First-principles data

Formula	Space group	Method	Remark	Result	measured
orthorhombic LuRhS3	Pnma, #62	DFT-r2SCAN	-	modulus of rigidity (G) 43 GPa; modulus of elasticity 113 GPa	-
4H-CdI2	-	HSE06+D3	-	calculated band gap 3.11 eV	band gap = 3.47 eV (an indirect gap, at an unstated temperature, from the absorption edge)
cubic perovskite SrCoO3	Pm-3m	DFT-r2SCAN	-	formation energy from the elements -1.94 eV/atom	-
cubic Tl3NbS4	I-43m, #217	r2SCAN+rVV10	-	total magnetic moment per atom 0.00 μ_B/atom	-
CsNaPtP2	Cmcm	r2SCAN+rVV10	-	formation energy from the elements -0.64 eV/atom	-
orthorhombic BiSc2Se3I3	Pmmn, #59	r2SCAN+D4	-	total magnetic moment per atom 0.00 μ_B/atom	-
VF2	Pa-3	DFT-PBE	-	ρ 4.26 g cm⁻³; energy relative to competing phases 139 meV/atom; cohesive energy 4.99 eV/atom	VF2 (tetragonal, P42/mnm): density = 3960 kg/m³
cubic NiIn2	Fm-3m, #225	DFT-r2SCAN	-	ρ 8.17 g cm⁻³; energy relative to competing phases 11 meV/atom; cohesive energy 3.34 eV/atom; electronic DOS g(E_F) 0.43 per eV per atom	-
BaH2BO3(OH)	P21	r2SCAN+rVV10	-	formation energy from the elements -2.06 eV/atom	-
LaBiFe2O6	R3	r2SCAN+rVV10	-	ρ 7.63 g cm⁻³; energy relative to competing phases 10 meV/atom; cohesive energy 5.56 eV/atom	-
triclinic Cs7Co3O10	P1, #1	r2SCAN+U	-	mean atomic volume 24.0 A^3/atom	-
orthorhombic K2CuAlP2	Ibam, #72	DD-r2SCANH with spin-orbit coupling	-	energy by which the lowest direct gap exceeds the band gap with the DD-r2SCANH functional 0.03 eV	-
hexagonal Ca3Bi	P63/mmc, #194	DFT-PBE	-	formation energy from the elements -0.45 eV/atom	-
TiCo3B2	P6/mmm	DFT-r2SCAN	-	mean atomic volume 9.6 A^3/atom	-
Ba3CaBiI5	Cmmm	vdW-DF-cx	-	total magnetic moment per atom 0.00 μ_B/atom	-
monoclinic Li2NiFe3F12	P2, #3	r2SCAN+U	-	total magnetic moment per atom 0.67 μ_B/atom	-
hexagonal LiTiB4	P6/mmm, #191	DFT-r2SCAN	-	B_0 145 GPa	-
monoclinic CdNiF5	C2/c, #15	DFT-HSE06	-	mean atomic volume 13.2 A^3/atom	-
hexagonal Au2Sn2Bi	P63/mmc, #194	DFT-r2SCAN	-	calculated band gap 0.00 eV	-
zircon-type ScVO4	I41/amd	DFT-r2SCAN	-	mean atomic volume 11.7 A^3/atom	volume = 11.72 Å³/atom (diffraction)
tetragonal Na2CdGeS4	I-4, #82	HSEsol	-	calculated min. direct gap 3.42 eV; ρ 3.06 g cm⁻³; energy relative to competing phases 13 meV/atom	-
monoclinic U3O8	C2/m, #12	r2SCAN+U	-	largest atomic magnetic moment 0.87 μ_B; magnetic polarization J 0.00 T; energy change from FM to the most stable non-FM ordering -1 meV per magnetic atom	-
trigonal Cs2LiCoCl6	P-3m1, #164	DD-RSH-CAM with spin-orbit coupling	-	calculated band gap 6.04 eV	-
tetragonal SrIr2Ge2	I4/mmm, #139	DFT-r2SCAN	-	ρ 10.77 g cm⁻³; energy relative to competing phases -108 meV/atom; cohesive energy 5.48 eV/atom; electronic DOS g(E_F) 0.23 per eV per atom	-
triclinic Ca2Al2(B2O5)(BO3)2	P-1, #2	DD-r2SCANH	-	energy by which the lowest direct gap exceeds the band gap with the DD-r2SCANH functional 0.05 eV	-
tetragonal Mn2CoZnC	P4/mmm, #123	DFT-PBE	-	largest atomic magnetic moment 1.94 μ_B; magnetic polarization J 0.00 T; magnitude of the spin polarisation of the Fermi-level density of states 0.0 %; energy change from FM to the most stable non-FM ordering -17 meV per magnetic atom	-
Li5SiN3	Imm2	DFT-r2SCAN	-	ρ 2.30 g cm⁻³; energy relative to competing phases 35 meV/atom; cohesive energy 3.85 eV/atom	Li5SiN3 (cubic, Ia-3): density = 2.21 g/cm³ (X-ray)
orthorhombic Sm4O4Se3	Amm2, #38	DFT-PBE	4f levels left out	calculated min. direct gap 1.29 eV	band gap = 1.9 eV (diffuse reflectance)
orthorhombic Y7Au2Te2	Imm2, #44	DFT-PBE	-	calculated band gap 0.00 eV	-
monoclinic K2Ti2O5	C2/m, #12	r2SCAN+rVV10	-	ρ 3.05 g cm⁻³; energy relative to competing phases 12 meV/atom; cohesive energy 5.83 eV/atom	-
Mn5F12	R-3	r2SCAN+U	-	mean atomic volume 13.1 A^3/atom	-
hexagonal Mn3Ru3BAs2	P-6, #174	DFT-r2SCAN	-	mean atomic volume 13.6 A^3/atom	-